Computed values

As measured, Cd2GeO4 (olivine, Pnma) has a density of 6.4 g/cm³ (direct density measurement). At the r2SCAN+U level, cadmium orthogermanate [Fd-3m, #227] shows a density of 6.85 g cm⁻³.

At the r2SCAN+U level, Ni4Sr3O12 [P-6m2, #187] (remark: the magnetic order is undecided) shows a net magnetic moment μ of 0.11 μB per atom.

According to DFT-r2SCAN, PtYSi2 [Immm, #71] has a V/N of 18.0 Å³/atom.

According to DFT-r2SCAN, AlCoSi [Pnma, #62] has a density of 4.82 g cm⁻³, an energy above the convex hull of competing phases of 38 meV atom⁻¹, an E_coh per atom of 4.72 eV per atom and an electronic DOS g(EF) of 0.14 per eV per atom.

According to DFT-PBE, CuPN2 [P42/mmc] has a V/N of 10.8 Å³/atom.

At the DFT-r2SCAN level, LiTiVO4 [P4122] shows a theoretical min. direct gap of 0.62 eV.

According to r2SCAN+D4, PN3S2Cl4 [P2_1/m, #11] has a V/N of 21.1 Å³/atom.

At the the RPA on two polymorphs level, spinel trisilicon tetranitride shows a RPA correction to the energy difference E − E_start of 0.0 meV atom⁻¹ and an E_RPA − E_RPA(start) of 0.0 meV atom⁻¹.

At the DFT-PBE level, SrCaPt2 [Cmcm] shows a net magnetic moment μ of 0.00 μB per atom.

As measured, AgCsCl2 (Cmcm) has a band gap of 4.17 eV (powder, UV-vis absorption). According to DFT-HSE06, AgCsCl2 [Cmcm, #63] has a theoretical bandgap of 3.82 eV.

According to DFT-r2SCAN, PtCeSi3 [I4mm, #107] has a V/N of 17.9 Å³/atom.

According to DFT-r2SCAN, Al4PtNi [R-3m, #166] has a net magnetic moment μ of 0.00 μB per atom.

According to r2SCAN+rVV10, CoWB [P-62m, #189] has a net magnetic moment μ of 0.00 μB per atom.

According to DFT-r2SCAN, Al2CuGd [R-3m, #166] has a largest local moment of 7.35 μB, a saturation magnetic polarisation Js of 1.24 T, a magnitude of the spin polarisation P at the Fermi energy of 11 % and an E(lowest non-FM order) − E(FM) of 22 meV per magnetic atom.

At the DFT-r2SCAN level, MoIr2O6 [P312, #149] shows a net magnetic moment μ of 0.00 μB per atom.

According to r2SCAN+rVV10, AgAuSe2 [C2/m] has a density of 8.63 g cm⁻³, an energy above the convex hull of competing phases of -7 meV atom⁻¹, an E_coh per atom of 3.21 eV per atom and an electronic DOS g(EF) of 0.14 per eV per atom.

According to r2SCAN+rVV10, RbAgZrTe3 [P21/m] has a V/N of 32.1 Å³/atom.

According to DFT-r2SCAN, PdTi6Sb [Fm-3m, #225] has an electronic DOS g(EF) of 0.873 per eV per atom.

According to DFT-r2SCAN, AuFeBa3O4 [I4/mcm, #140] has a formation energy from the elements of -1.96 eV per atom.

At the r2SCAN+U+rVV10 level, thortveitite-type Mn2P2O7 [C2/m] shows a net magnetic moment μ of 0.00 μB per atom.

At the r2SCAN+rVV10 level, KNiF4 [P21/c] shows a density of 3.72 g cm⁻³, an energy above the convex hull of competing phases of 33 meV atom⁻¹ and an E_coh per atom of 4.00 eV per atom.

At the r2SCAN+U level, VCsP2O7 [P2_1/c, #14] shows a density of 3.78 g cm⁻³ and an energy above the convex hull of competing phases of -43 meV atom⁻¹.

According to DFT-PBE, BaVS3 [Cmmm] has a largest local moment of 0.85 μB, a saturation magnetic polarisation Js of 0.00 T, a magnitude of the spin polarisation P at the Fermi energy of 0.0 % and an E(lowest non-FM order) − E(FM) of -13 meV per magnetic atom.

At the DFT-r2SCAN level, MnW3B4 [Pmm2, #25] shows a formation energy from the elements of -0.40 eV per atom.